GGA-PBE predicts that ordered CdAl₀.₅In₁.₅O₄ in R-3m, no. 166 has an atomic volume of 14 Å³ per atom.
MS2 predicts that intermetallic Zr₅GaSn₃ in P6₃/mcm, no. 193 (remark: doubtful: it includes the strain energy of another functional's geometry) has a ΔH_f of -0.8 eV/atom.
RPBE predicts that a thin (111)-oriented layer of iridium (approximately 11 Å thick) has a calculated band-gap energy of 0.0 eV.
GGA-PBEsol predicts that the (110) surface of K2RbCl3 in I4/mmm (9.5 Å film) has an ionisation energy of 6.1 eV.
MACE-MPA-0 (machine-learned potential) predicts that B1 yttrium bismuthide (001) (6.3 Å thick layer) has a surface energy of 0.5 J/m2.
PET-OMAD-S (machine-learned potential) gives a neutral Bi-on-S antisite (Bi_S) in Pd₃Bi₂S₂ (palladium bismuth sulfide) in R-3m, no. 166 (28-atom simulation cell, with respect to the elemental phases) an E_form of 0.8 eV.
GGA-PBEsol predicts that Heusler Co₂FeGe in Fm-3m, no. 225 has a ΔH_f of -0.2 eV/atom. As measured, it has a formation enthalpy of -46 kJ/mol (give or take 0.022, at 298 K, by direct synthesis calorimetry).
GGA-PBEsol predicts that a thin (001)-oriented layer of protactinium dicarbide (approximately 9 Å thick) has an electronic density of states near the Fermi level (within about 0.2 eV) of 0.772 states/eV per atom.
GGA-PBEsol predicts that a Pt-for-Ni substitution (Pt_Ni) in intermetallic NiSc in P4/mmm, no. 123 (biaxial ε_∥ = +3% on (001), 6.25% Pt) has an electronic density of states near the Fermi level (within about 0.4 eV) of 0.718 states/eV per atom.
GGA-PBE predicts that ordered Hf₀.₅Zr₀.₂₅Ti₀.₂₅O₂ in Cmm2, no. 35 has a calculated band-gap energy of 2.5 eV.
GGA-PBE gives orthorhombic iridium monosilicide (100) (5.5 Å thick layer) (remark: doubtful: it includes the strain energy of another functional's geometry) a surface energy of 2.5 J/m2.
r²SCAN predicts that a neutral Si vacancy in SrAg2Si2 in I4/mmm (25-atom cell, from the pure elements) has an E_form of 1.4 eV.
LDA predicts that an ultrathin sheet of ordered Hf₀.₅Zr₀.₅S₂ in P2/m, no. 10 (2-layer slab) has an ionisation energy of 6.3 eV.
rev-vdW-DF2 gives an ultrathin sheet of ordered Hf₀.₅Zr₀.₅O₂ in C2/m, no. 12 (1-layer-thick film) an energy of cleavage of 0.3 J/m2.
GGA-PBEsol gives a P-for-C substitution (P_C) in WNb₂CN₂ in P3m1, no. 156 (sublattice concentration 1/4) (remark: doubtful: it includes the strain energy of another functional's geometry) a substitution energy E_sub of 1.0 eV.
GGA-PBEsol gives MgZnTe2 in R3m a unit-cell parameter a of 4.409 Å, a unit-cell parameter c of 21.80 Å, a theoretical density of 4.680 g cm⁻³, a mean NN distance of 2.669 Å and an average distance from Te to its 4 nearest neighbors of 2.710 Å.
HSE06+D3(BJ) gives ordered GaAs₀.₂₅Sb₀.₇₅ (010) in Cm, no. 8 (4.3 Å thick layer) an ionisation energy of 5.3 eV.
GGA-PBE predicts that the (010) surface of Ta2O5 in Cmmm (19.7 Å film) has an ionisation energy of 5.6 eV.
PBE+D3(BJ) gives an ultrathin sheet of ordered Zr₀.₅Ti₀.₅Te₂ in P2/m, no. 10 (1-layer-thick film) a ΔH_f of -0.6 eV/atom.
GGA-PBE predicts that the (001) surface plane of RbBiO₂ (rubidium bismuth oxide) in C2/c, no. 15 (12.6 Å thick layer) has a surface energy of 0.3 J/m2.
rev-vdW-DF2 predicts that a sheet of r-BN in R3m (2 layers) (remark: doubtful) has a conduction band minimum below the vacuum level of 1.7 eV. Measurements on BN (cubic, F-43m) find an electron affinity of -0.3 eV.
PBE+D3(BJ) gives ordered NbS₁.₂₅Te₀.₇₅ in Cm, no. 8 a ΔH_f of -0.9 eV/atom.
MACE-MPA-0 (machine-learned potential) gives a neutral vacant Zn site (Va_Zn) (site 3 of 3) in CdZn₅O₆ (cadmium zinc oxide) in R3, no. 146 (24-atom simulation cell, with respect to the elemental phases) an E_form of 4.8 eV.
PBE+D4 predicts that a neutral vacant Te site (Va_Te) (site 3 of 5) in ordered BiSbTe₂.₅Se₀.₅ in P1, no. 1 (30-atom simulation cell, with respect to the elemental phases) (remark: doubtful: it includes the strain energy of another functional's geometry) has an E_form of 1.7 eV.
vdW-DF-C09 predicts that LuLaTe₆ (lutetium lanthanum telluride) in Amm2, no. 38 (remark: doubtful: it includes the strain energy of another functional's geometry) has a ΔH_f of -1.0 eV/atom.
GGA-PBEsol gives a Zn-for-Al substitution (Zn_Al) in GaAlO₃ (gallium aluminum oxide) in R32, no. 155 (sublattice concentration 1/8) a total spin magnetic moment of the cell of 1 μB and a largest on-site spin moment of 0.120 μB.
PBE+D3(BJ) gives an ultrathin sheet of ordered In₀.₅Ga₀.₅S in P6₃mc, no. 186 (1-layer-thick film) an energy of cleavage of 0.3 J/m2.
HSE06@PBE gives an ultrathin sheet of alpha-tin selenide (2-layer slab) an ionisation energy of 4.6 eV. Experimentally, SnSe (orthorhombic (GeS-type, Pnma)) has an ionisation energy of 4.92 eV ((100) face, XPS secondary cut-off).
GGA-PBEsol predicts that a neutral vacant Sb site (Va_Sb) (next to 2 Se and 4 Te) in ordered Sb₂Se₁.₅Te₁.₅ in P-1, no. 2 (supercell size: 30 atoms) has an average outward relaxation of the first-neighbor shell around the defect of -0.040 Å and a maximum change in position of a host atom of 0.238 Å.
GGA-PBE gives In4AlAs5 in Cm a G_VRH of 27.56 GPa, a Young's modulus (Voigt–Reuss–Hill average) of 70.48 GPa, a Hill-averaged Poisson ratio of 0.279, a Vickers hardness (empirical model) of 4.161 GPa, a v_L (polycrystal) of 4.202 km/s and a polycrystalline shear wave velocity of 2.328 km/s.
GGA-PBE predicts that the (010) surface of TaNbAsP in Imm2 (3.4 Å film) has a surface energy of 1.8 J/m2.
GGA-PBEsol predicts that boron phosphide (11-20) in R-3m, no. 166 (8.1 Å thick layer) (remark: doubtful: it includes the strain energy of another functional's geometry) has a surface energy of 2.2 J/m2.